First-principles data

We ran DFT (r2SCAN) on Y2Rh3Cu (R-3m) and found that its lattice constant a is 5.404 Å and its lattice constant c is 12.24 Å. When a nanosheet of ZrPt2S2Se4 (#8) (layer count 2) is calculated with r2SCAN+D3(BJ), the hole mass (harmonic mean over directions) is 2.536 m_e. We ran r2SCAN+rVV10 on stibnite Sb2S3 (Pnma) and found that its lattice constant a is 11.47 Å, its lattice constant b is 3.840 Å and its lattice constant c is 11.21 Å. In experiments on it, a = 11.299, b = 3.828, c = 11.214 Å (173 K, diffraction, on the paper's own axes). We ran DFT (r2SCAN) on Ni substituting for Rh in Mg4IrRhSn2 (P-6m2) (1 in 4) and found that its lattice constant a is 4.524 Å, its lattice constant c is 8.603 Å, its mean distance from the doped site to its 11 nearest neighbours is 2.862 Å and its change in volume per atom is -0.565 %. When the (110) surface of Ti4Ru5Ge (P4/mmm) (8.6 Å film) is calculated with rev-vdW-DF2 (remark: doubtful: it includes the strain energy of another functional's geometry), the surface energy is 2.46 J/m². We ran r2SCAN+SOC on the (001) surface of VPtB (Cmcm) (7.3 Å film) and found that its work function is 4.53 eV. We ran MGGAC on Hf4InGaN2 (P-6m2) and found that its density of states within about 0.4 eV of the Fermi level is 0.314 states/eV per atom. When VNiGa(11-20) surface (#187) (10.1 Å thick film) is calculated with MS-PBEl (remark: doubtful: it includes the strain energy of another functional's geometry), the surface energy is 2.15 J/m². When SrMoO4(100) surface (#63) (3.8 Å thick film) is calculated with hybrid DFT (HSE06), the calculated smallest direct gap is 6.032 eV. When ordered Ga2Se1.5Te1.5(010) surface (#8) (4.0 Å thick film) is calculated with WC, the ionization energy is 5.23 eV. When BaMgS2 (#62) is calculated with DFT (r2SCAN), the volume is 26.4 Å³ per atom. We ran vdW-DF2 on B at the C position in Ti2CSb (#166) (sublattice concentration 1/7) and found that its density of states within about 0.4 eV of the Fermi level is 0.830 states/eV per atom. We ran hybrid DFT (HSE06) on TiNb3C2As2(11-20) surface (#156) (4.9 Å thick film) and found that its density of states within about 0.2 eV of the Fermi level is 0.316 states/eV per atom. We ran DFT (PBEsol) on Ge2STe (P21/m) (remark: doubtful: the gap is so narrow that the bands may be crossed or inverted) and found that its calculated band gap is 0.05 eV. We ran DFT (r2SCAN) on a neutral native Ca interstitial in CaPdRhGe2 (#119) (25 atoms/cell) and found that its largest shift of a host atom is 1.732 Å. We ran TM on neutral Pt on the Sn site (9-fold site) in BaPtSn3 (#107) (25 atoms/cell) and found that its density of states within about 0.4 eV of the Fermi level is 0.390 states/eV per atom. When a neutral Co vacancy in CoPtZn2 (P4/mmm) (32-atom cell) is calculated with r2SCAN+rVV10, the density of states within about 0.4 eV of the Fermi level is 0.342 states/eV per atom, the spin polarisation near the Fermi level is -23.43 %, the net spin moment of the cell is 10.08 μB and the largest spin moment on one atom is 1.697 μB. When a sheet of ZrTiI4 (Cm) (2 layers) is calculated with r2SCAN+D3(BJ), the mean distance to the nearest neighbour is 2.857 Å, the height between the outermost atoms is 11.63 Å and the mean spacing of the layers is 7.388 Å. We ran HSE03 on InSbGeTe4 (#160) and found that its calculated band gap is 0.35 eV. We ran HISS on a neutral H vacancy (site 2 of 3) in RbCaH6N3 (#15) (44 atoms/cell) and found that its calculated gap between filled and empty levels is 3.631 eV, its net spin moment of the cell is 1 μB and its largest spin moment on one atom is 0.300 μB. We ran DFT (r2SCAN) on Cu10Zn8InSn (#139) (remark: doubtful: the cell and its end members may not have kept one structure) and found that its energy of mixing from Cu5Zn4In and Cu5Zn4Sn in the P4/mmm structure is -1.291 meV/atom. When Cr4CuTe8 (#216) is calculated with hybrid DFT (HSE06), the formation energy is -0.40 eV per atom. We ran DFT-LDA on a nanosheet of CuZnBi (#63) (1 monolayer) (remark: doubtful) and found that its work function is 4.14 eV. We ran hybrid DFT (HSE06) on V4Cr(10-11) surface (#166) (13.8 Å thick film) (remark: doubtful: it includes the strain energy of another functional's geometry) and found that its surface energy is 2.97 J/m². We ran DFT (PBEsol) on Cu2CoBr4(101) surface (#121) (14.8 Å thick film) and found that its largest spin moment on one atom is 2.239 μB. We ran DFT (r2SCAN) on Sn at the Al position in Ru2CoCu4Al (#160) (sublattice concentration 1/4) and found that its density of states within about 0.4 eV of the Fermi level is 0.533 states/eV per atom, its spin polarisation near the Fermi level is -7.25 %, its net spin moment of the cell is 13.87 μB and its largest spin moment on one atom is 2.140 μB. We ran DFT (PBEsol) on SrTiO3(11-20) surface (#148) (8.0 Å thick film) and found that its electron affinity is 2.41 eV. When SrTiO3 (perovskite, Pm-3m) is measured, the electron affinity is 4.1 eV (single crystal). When SrMg2PtGe(100) surface (#107) (6.6 Å thick film) is calculated with r2SCAN+SOC, the density of states within about 0.2 eV of the Fermi level is 0.524 states/eV per atom. When Mn at the Cu position in SrYCuSe3 (#63) (sublattice concentration 1/6) is calculated with MACE-MPA-0 (machine-learned potential), the substitution energy is 0.48 eV. When Co4NiIn5(110) surface (#123) (8.7 Å thick film) is calculated with DFT (PBEsol), the density of states within about 0.2 eV of the Fermi level is 0.907 states/eV per atom and the spin polarisation near the Fermi level is -24.50 %. When a neutral La vacancy (next to 3 As, 2 Bi and 1 Sb) in La4As2SbBi (#10) (32 atoms/cell) is calculated with r2SCAN+SOC, the density of states within about 0.4 eV of the Fermi level is 0.348 states/eV per atom. When In5Ga2Sb7 (#119) is calculated with DFT (r2SCAN), the lattice constant a is 4.547 Å and the lattice constant c is 45.18 Å.